## chalcopyrite copper aluminum disulfide
PET-OMAD-S (machine-learned potential) results
volume: 18.0 Å³/atom
experiment: volume = 18.57 Å³/atom (diffraction)

## BaPdAgBi2 (P4/nmm)
PET-MAD-S 1.6 (machine-learned potential) results
volume: 27.6 Å³/atom

## BaPtInGe2 (No. 107)
HISS results
volume: 23.2 Å³/atom

## HfSnS4 (No. 12)
r²SCAN+D3(BJ) results
volume: 22.8 Å³/atom

## ordered Hf0.5Zr0.5Te0.5Se0.5 (No. 6), superlattice period 1 + 1
HSE06 results
volume: 22.2 Å³/atom

## rock-salt KCl (Fm-3m)
r²SCAN+D4 results
volume: 30.8 Å³/atom
experiment: volume = 31.15 Å³/atom (diffraction)

## TiMoCN (No. 164)
r2SCAN results
volume: 10.3 Å³/atom

## ordered Ba0.5Sr0.5CuSi2 (No. 38), superlattice period 1 + 1
HSE06 results
volume: 20.3 Å³/atom

## LaZrScSi (C2/m), 2 + 2 superlattice
PET-MAD-S 1.6 (machine-learned potential) results
volume: 25.0 Å³/atom

## Mg4ZnSiAl4 (Pmma), 2 + 2 superlattice
PET-OMAD-S (machine-learned potential) results
volume: 17.9 Å³/atom

## ordered Ba0.5Sr0.5S3 (No. 5), superlattice period 1 + 1
HSE06 results
volume: 27.2 Å³/atom

## Sc2C3N6 (No. 12)
r2SCAN results
volume: 11.0 Å³/atom

## ZrCu2Ag3 (No. 44)
r2SCAN results
volume: 16.2 Å³/atom

## NbAu3Zn2 (No. 123)
PBEsol results
volume: 15.9 Å³/atom

## CsRbKCu3AsP (No. 160), superlattice period 1 + 1
MACE-MPA-0 (machine-learned potential) results
volume: 29.1 Å³/atom

## MnPd2Pt2Ni3 (No. 129), superlattice period 2 + 2
PBEsol results
volume: 13.0 Å³/atom

## ordered Cs0.5Rb0.5BrCl2 (No. 166), superlattice period 1 + 1
HSE06 results
volume: 33.8 Å³/atom

## Hf2Zr2FeCoNi2 (No. 38), superlattice period 1 + 1
r²SCAN+rVV10 results
volume: 15.8 Å³/atom

## BeHgGe2As4 (No. 82)
PBEsol results
volume: 22.3 Å³/atom

## ordered GeAs0.5P0.5 (No. 39), superlattice period 2 + 2
r2SCAN results
volume: 19.1 Å³/atom

## zinc-blende mercury selenide (No. 216)
r2SCAN results
volume: 29.7 Å³/atom
experiment: volume = 28.07 Å³/atom (diffraction)

## A15 Nb3Al (Pm-3n)
PBEsol results
volume: 17.0 Å³/atom

## BaSrPb2Br2 (R-3m), 2 + 2 superlattice
PBEsol results
volume: 34.9 Å³/atom

## Ti3S (No. 63)
PBEsol results
volume: 14.6 Å³/atom

## Ti4NiPt (No. 129), superlattice period 2 + 2
PET-OMat-S (machine-learned potential) results
volume: 15.4 Å³/atom

## TaMo3 (No. 123)
optB86b-vdW results
volume: 16.1 Å³/atom

## Zr4Co3Ga (No. 123)
SOGGA11 results
volume: 17.3 Å³/atom

## ScTiCuAl3 (No. 156), superlattice period 1 + 1
PBEsol results
volume: 16.2 Å³/atom

## Ga4N2PAs (Amm2)
r2SCAN results
volume: 16.0 Å³/atom

## CrHfC2 (No. 141)
r²SCAN+rVV10 results
remark: doubtful
volume: 10.8 Å³/atom

## CuPtAl3 (No. 10), superlattice period 1 + 1
MACE-MPA-0 (machine-learned potential) results
volume: 15.5 Å³/atom

## Eu2Li2Te2HF (P21/m), 2 + 2 superlattice
r2SCAN results
volume: 21.3 Å³/atom